Calculated properties

At the MACE-MPA-0 (machine-learned potential) level, hexagonal BaBiHg (P6₃/mmc, no. 194) shows an incompressibility of 25 GPa. At the MACE-MPA-0 (machine-learned potential) level, Al2CoCu2 (I4/mmm) shows an incompressibility of 152 GPa. According to PET-MAD-S 1.6 (machine-learned potential), tetragonal As₃Ba₂Pd₂Pt₂ (I-4m2, no. 119) has an incompressibility of 91 GPa. According to PET-OMat-S (machine-learned potential), Hf5TiC4N2 (C2/m) has an incompressibility of 243 GPa. At the r2SCAN level, tetragonal Co₂Gd₃Zn (P4/mmm, no. 123) (constrained to the Lu₃Co₂Zn lattice) shows an incompressibility of 100 GPa. At the rev-vdW-DF2 level, trigonal ZnSe (zinc(II) selenide) (P-3m1, no. 164) shows an incompressibility of 29 GPa. In the lab, ZnSe (F-43m) shows a bulk modulus of 64.57 GPa. At the PET-OMat-S (machine-learned potential) level, MgNbFe2 (Fm-3m) (remark: doubtful: the cell is unstable against strain in DFT) shows an incompressibility of 135 GPa. According to PET-OMAD-S (machine-learned potential), tetragonal CSi₇ (P-4m2, no. 115) has an incompressibility of 105 GPa. At the PBEsol level, monoclinic Si₂Sn₃Y₂ (C2/m, no. 12) shows an incompressibility of 68 GPa. At the PBEsol level, Rb3ClBr2 (P-3m1) shows an incompressibility of 15 GPa. According to PBEsol, orthorhombic Ge₂TiV (Pmm2, no. 25) has an incompressibility of 149 GPa. At the MACE-MPA-0 (machine-learned potential) level, rhombohedral Al₂CSn (R-3m, no. 166) shows an incompressibility of 82 GPa. According to MACE-MPA-0 (machine-learned potential), rhombohedral BiCl₆InK₂ (R3, no. 146) has an incompressibility of 16 GPa. According to PET-OMat-S (machine-learned potential), hexagonal Al₃Pd₂U (P6/mmm, no. 191) (remark: not the ground state) has an incompressibility of 118 GPa. As measured, it has a bulk modulus of 159 GPa (powder, 295 K, synchrotron XRD in diamond anvil cell). According to MACE-MPA-0 (machine-learned potential), tetragonal In₂Pd (I4/mcm, no. 140) has an incompressibility of 67 GPa. According to SevenNet-l3i5 (machine-learned potential), monoclinic Pd₅Pt₂ (C2/m, no. 12) has an incompressibility of 196 GPa.